Computed values

| Crystal | Space group | Theory | E_form [eV per atom] | experiment |
|---|---|---|---|---|
| CsSc₃O₂N₂ | P2₁/m, monoclinic | r2SCAN+rVV10 | -2.6 | - |
| Mo₃RhPt₂ | Pmma, orthorhombic | GGA-PBEsol | -0.3 | - |
| Mn₃SnSb₂ | P6₃/mmc, hexagonal | r2SCAN meta-GGA | -0.2 | - |
| Zn₂I₂BrCl | Cmc2₁, orthorhombic | HSE06 hybrid DFT | -0.9 | - |
| Ba₂AgInO₄ | P4/mmm, tetragonal | r2SCAN meta-GGA | -2.1 | - |
| ZnGeO₃ | C2/c, monoclinic | r2SCAN meta-GGA | -1.7 | - |
| CsRu₂Sb₂ | I4/mmm, tetragonal | r2SCAN+rVV10 | -0.2 | - |
| Li2ZnSe2 | P42/nmc | r2SCAN+rVV10 | -1.1 | - |
| Th₁₃O₁₄Te₁₂ | P3̄m1, trigonal | r2SCAN+rVV10 | -2.8 | - |
| K₂Ba₅Nb₈O₂₆ | Cm, monoclinic | r2SCAN meta-GGA | -3.0 | - |
| Ir₂Ge₃ | P6₃/mmc, hexagonal | r2SCAN meta-GGA | -0.2 | - |
| MoB₂O₆ | Pmn2₁, orthorhombic | r2SCAN+U | -2.2 | - |
| Cu₁₀Al₁₁SiO₂₃(OH) | Pm, monoclinic | r2SCAN+U+rVV10 | -2.4 | - |
| Ru₄Zn₂Si₃ | P4/mmm, tetragonal | r2SCAN meta-GGA | -0.5 | - |
| Mn₃GaC₂ | P6₃/mmc, hexagonal | r2SCAN meta-GGA | -0.1 | - |
| L12 Cu₃Ag | - | r2SCAN+rVV10 | 0.1 | - |
| TlIO₃ | R3m, rhombohedral | r2SCAN meta-GGA | -0.6 | formation enthalpy = -267.4 kJ/mol (298.15 K, evaluated thermochemical data) |
| CsRu4Ge3 | P4/mmm | r2SCAN+rVV10 | 0.1 | - |
| Na₄Sb₂O₅ | P1̄, triclinic | r2SCAN meta-GGA | -1.7 | - |
| Cr₄C₃N | P6̄m2, hexagonal | r2SCAN meta-GGA | -0.1 | - |
| TaNiB₂ | Pnma, orthorhombic | r2SCAN meta-GGA | -0.7 | - |
| ScHf₂GeSi₂ | Cmcm, orthorhombic | r2SCAN meta-GGA | -0.8 | - |
| Li₂Au₃ | P4/m, tetragonal | DFT-LDA | -0.5 | - |
| Ra₃GaN₃ | Cmce, orthorhombic | r2SCAN meta-GGA | -0.4 | - |
| PbTiO₃ | R3̄, rhombohedral | HSE06 hybrid DFT | -2.4 | PbTiO3 (macedonite, P4mm): formation enthalpy = -1198.7 kJ/mol, or -2.4847 eV/atom (298.15 K) |
| AcSi | Cmcm, orthorhombic | r2SCAN+rVV10 | -0.7 | - |
| RbSc₁₂In₁₁Ta₄Se₃₆ | P6̄m2, hexagonal | r2SCAN+rVV10 | -1.2 | - |
| Sc3HfC3 | I4132 | r2SCAN+rVV10 | -0.8 | - |
| Sr₃Nd₈Ni₈Sb₈Te₃ | Imm2, orthorhombic | r2SCAN+rVV10 | -1.1 | - |
| In₂Ga₈As₉P | P1, triclinic | r2SCAN+rVV10 | -0.4 | - |
| alpha-Y₂Si₂O₇ | P1̄, triclinic | r2SCAN+rVV10 | -3.6 | - |
| BaTiSiO₅ | C2/c, monoclinic | HSE06 hybrid DFT | -3.1 | - |